Calculations on the (001) surface of beta-SnF$_2$ [P2$_1$2$_1$2$_1$] (thickness t = 16.5 Å) with PBE yield an electron affinity of 2.01 eV. With SCC-DFTB (tight binding), we obtain for the (10-10) surface of 4H-Ag [P6$_3$/mmc] (thickness t = 10.2 Å) a calculated band gap of 0.00 eV. In the lab, bulk Ag (Fm-3m) shows a band gap of 0 eV (a metal, no gap). With WC, we obtain for a neutral native C interstitial (C$_{i}$) in rhombohedral TiCrC$_2$ [R-3m] (28-atom simulation cell) a density of states within about 0.4 eV of the Fermi level of 0.550 states/eV per atom. With PBEsol, we obtain for the (11-20) surface of LaHg2 [P6/mmm] (5.0 Å film) a surface energy of 0.94 J/m². Calculations on the (100) surface of In3PAsSb [Imm2] (8.9 Å film) with vdW-DF-cx (remark: doubtful: it includes the strain energy of another functional's geometry) yield a surface energy of 0.59 J/m². With PBEsol, we obtain for trigonal ordered In$_{0.5}$Ga$_{0.5}$P$_{0.5}$Sb$_{0.5}$ [P3m1] a volume of 26.9 Å³ per atom. Calculations on an isolated sheet of ordered InTe$_{0.5}$S$_{0.5}$ with PBEsol (remark: doubtful) yield an electron affinity of 4.25 eV. Calculations on the (010) surface of orthorhombic Ga$_2$AlP$_2$As [Imm2] (thickness t = 7.8 Å) with PBEsol yield an electron affinity of 4.28 eV. Calculations on zinc-blende AlAs [F-43m] with PET-OMat-S (machine-learned potential) yield a volume of 23.6 Å³ per atom. In experiments on it, the volume is 22.67 Å³/atom (diffraction). Calculations on LaTeF [P4/nmm] with SevenNet-0+D3(BJ) (machine-learned potential) yield a formation energy of -2.78 eV per atom. Calculations on the (010) surface of orthorhombic ordered Mg$_{0.25}$Cd$_{0.25}$Zn$_{0.5}$O [Amm2] (thickness t = 7.9 Å) with r2SCAN+rVV10 yield a work function of 5.61 eV. With PBE, we obtain for Rb3AgAu2C6N6 [P-1] a hole mass (harmonic mean over directions) of 2.117 m_e and an energy of mixing from RbAuC2N2 and RbAgC2N2 in the R-3 structure of -0.483 meV/atom. With rev-vdW-DF2, we obtain for the neutral C interstitial (C$_{i}$) in orthorhombic Hf$_2$ZrNbN$_4$ [Cmmm] (pure-element reservoirs, 32-atom supercell) (remark: doubtful: it includes the strain energy of another functional's geometry) a formation energy of 6.37 eV. With PBE, we obtain for Si substituting for P in β-Li3PO4 [Pmn21] (1 in 4) a lattice constant a of 6.162 Å, a lattice constant b of 5.317 Å, a lattice constant c of 4.911 Å, a mean distance from the doped site to its 4 nearest neighbours of 1.644 Å and a change in volume per atom of 1.294 %. Calculations on the (010) surface of orthorhombic Ir$_2$Se$_3$ [Pbcn] (thickness t = 12.6 Å) with LDA yield a work function of 5.30 eV. With LDA, we obtain for the (10-10) surface of wurtzite AlP [P6$_3$mc] (thickness t = 16.7 Å) a calculated band gap of 1.70 eV. When bulk AlP (F-43m) is measured, the band gap is 2.45 eV (300 K).